Simulation summary

Task: estimate the PBEsol result for CoNi3 [P63/mmc].
Answer: volume per atom 10.4 Å³/atom

Q: What does PBE+U give for CoMn2O7P [Cm]?
A: The volume per atom is 11.7 Å³/atom.

Q: What does GFN1-xTB (tight binding) give for AlB5N3P3 [P3m1]?
A: The volume per atom is 9.8 Å³/atom.

Q: What does PBE+D3 give for GeSSe [P3m1] ((0001) plane strained biaxially by -0.8%)?
A: The volume per atom is 21.5 Å³/atom.

Q: What does r²SCAN give for CoWP [Pnma] (at 12 GPa)?
A: The volume per atom is 11.5 Å³/atom.

Q: What does PW91 give for CaGeLi2O4 [I-42m] ((001) plane strained biaxially by -1.5%)?
A: The volume per atom is 11.2 Å³/atom.
In experiments on unstrained CaGeLi2O4 (I-42m), the volume is 10.89 Å³/atom (diffraction).

Q: What does r²SCAN give for Cl6K2Ta [Fm-3m] (uniaxially strained by +2% along [110])?
A: The volume per atom is 26.9 Å³/atom.
In experiments on unstrained Cl6K2Ta (Fm-3m), the volume is 27.72 Å³/atom (293 K, diffraction).

Q: What does r²SCAN give for double perovskite Ba2MoO6Zn?
A: The volume per atom is 13.3 Å³/atom.

Task: estimate the LDA result for AsCaPRe2 [P3m1] (P = 4 GPa).
Answer: volume per atom 17.8 Å³/atom

Task: estimate the MACE-MPA-0 (machine-learned potential) result for NbS3Tl [Pnma] (remark: doubtful: it relaxed to a cell whose proportions differ from the given one's by over 8%).
Answer: volume per atom 24.0 Å³/atom

Q: What does PET-OMat-S (machine-learned potential) give for LuAgSe2 [P212121] (+2.4% uniaxial strain along [100])?
A: The volume per atom is 24.4 Å³/atom.

Task: estimate the PET-MAD-S 1.6 (machine-learned potential) result for HfN3W2 [P-3m1].
Answer: volume per atom 10.7 Å³/atom

Q: What does PBE give for BiRuO3 [R3c] (+0.8% biaxial strain in the (0001) plane)?
A: The volume per atom is 12.4 Å³/atom.

Q: What does PBEsol give for NiAs-type PtSn [P63/mmc]?
A: The volume per atom is 20.0 Å³/atom.
Measurements on it find a volume of 19.91 Å³/atom (diffraction).

Task: estimate the PET-OMat-S (machine-learned potential) result for GaIn6P7 [R3m] ((0001) plane strained biaxially by -1.6%).
Answer: volume per atom 25.1 Å³/atom

Q: What does PBEsol give for F4K2OSe [Cmcm]?
A: The volume per atom is 15.9 Å³/atom.

Task: estimate the r²SCAN result for Ga2InSb3 [C222].
Answer: volume per atom 30.9 Å³/atom

Task: estimate the PBE result for fcc Ir [Fm-3m].
Answer: volume per atom 14.5 Å³/atom
When it is measured, the volume is 14.15 Å³/atom (diffraction).

Task: estimate the PBE result for Cd4S3Se [P3m1].
Answer: volume per atom 26.9 Å³/atom

Q: What does MACE-MPA-0 (machine-learned potential) give for AlGa5P6 [P3m1] (uniaxially strained by -1% along [1-100])?
A: The volume per atom is 20.9 Å³/atom.

Task: estimate the PBE result for HgMg3 [P63/mmc].
Answer: volume per atom 21.3 Å³/atom
In the lab, it shows a volume of 22.16 Å³/atom (diffraction).

Q: What does PBEsol give for AgAl2Co [P4/mmm]?
A: The volume per atom is 13.6 Å³/atom.

Task: estimate the PBEsol result for CeZr3O8 [Amm2].
Answer: volume per atom 11.6 Å³/atom

Task: estimate the r2SCAN+D3(BJ)-ATM result for Bi4O3Te3 [C2].
Answer: volume per atom 27.9 Å³/atom

Q: What does PBE give for BiTe2Tl [R-3m]?
A: The volume per atom is 36.3 Å³/atom.

Q: What does vdW-DF2 give for beta-N4Si3 [P63/m] (starting from the P63 structure)?
A: The volume per atom is 11.1 Å³/atom.
In the lab, it shows a volume of 10.40 Å³/atom (295 K, diffraction).

Q: What does r²SCAN give for Co2Pt3Si10 [I4/mmm] (at 3 GPa)?
A: The volume per atom is 14.2 Å³/atom.

Q: What does PET-MAD-S 1.6+D3(BJ) (machine-learned potential) give for Ga2Se3TeTl2 [P3m1]?
A: The volume per atom is 28.5 Å³/atom.

Q: What does r²SCAN give for Mg2ZnO3 [P63/mmc]?
A: The volume per atom is 11.1 Å³/atom.

Q: What does EAM (force field) give for Fe2Ni2PdPt3 [Pmm2]?
A: The volume per atom is 12.8 Å³/atom.

Q: What does PET-OMAD-S (machine-learned potential) give for AlAsInSb [R3m]?
A: The volume per atom is 28.6 Å³/atom.

Q: What does PET-OMat-S (machine-learned potential) give for CN4Ta2W3 [P-6m2]?
A: The volume per atom is 10.7 Å³/atom.